Computed values

B1WC run on MgSiAs2 in Pna2_1 finished: theoretical band gap = 2.22 eV [experiment: MgSiAs2 (I-42d): optical gap = 1.83 eV (at an unstated temperature)]
HISS run on PtCoMoTa in P-1 finished: theoretical band gap = 0.00 eV
HSE06 run on PbTiZrN2 in Cmcm finished: theoretical band gap = 0.00 eV
DD-RSH-CAM run on Cd2BaC3N6 in C2/m finished: theoretical band gap = 4.61 eV
LDA run on SrCO3 in Imm2, on the lattice of BaCO3 finished: theoretical band gap = 3.88 eV
HSE06+D3(BJ) run on 2H-SnS2 in P-3m1, +1.5% shear strain between [1-100] and [0001] finished: theoretical band gap = 2.23 eV [experiment: SnS2 (P-3m1): band gap = 2.1 eV (n-type)]
HSE06 run on Al6OsFe2Ti2Hf in Cm finished: theoretical band gap = 0.80 eV
r²SCANh run on ordered Mg0.2Cd0.8Te in I-4m2, -2% biaxial strain in the (001) plane finished: theoretical band gap = 1.96 eV
HSE06 run on FeLiBr4 in Cmmm finished: theoretical band gap = 2.14 eV
PBEsol run on Na2KSb in Fm-3m, -1.6% biaxial strain in the (001) plane finished: theoretical band gap = 0.82 eV [experiment: unstrained Na2KSb (Fm-3m): band gap = 1.0 eV]
r2SCAN run on Sn2AgCu2 in P-3m1 finished: theoretical band gap = 0.00 eV
vdW-DF2 run on V2Ag in Fmmm finished: theoretical band gap = 0.00 eV
LDA run on Au5Er in F-43m finished: theoretical band gap = 0.00 eV
r²SCAN+D3(BJ) run on BiSbTe5 in Cm, -3% uniaxial strain along [010], other dimensions held finished: theoretical band gap = 0.49 eV
HSE12s+SOC run on Al2Pt2LuMg in P-3m1 finished: theoretical band gap = 0.00 eV
LDA+SOC run on ordered In0.5Al0.5P in P-4m2, -3% biaxial strain in the (100) plane finished: theoretical band gap = 0.86 eV [experiment: In0.5Al0.5P (alloy, F-43m): smallest direct gap = 2.61 eV (film, 6e+17 carriers per cm³, p-type cladding layer in laser structure, photoreflectance)]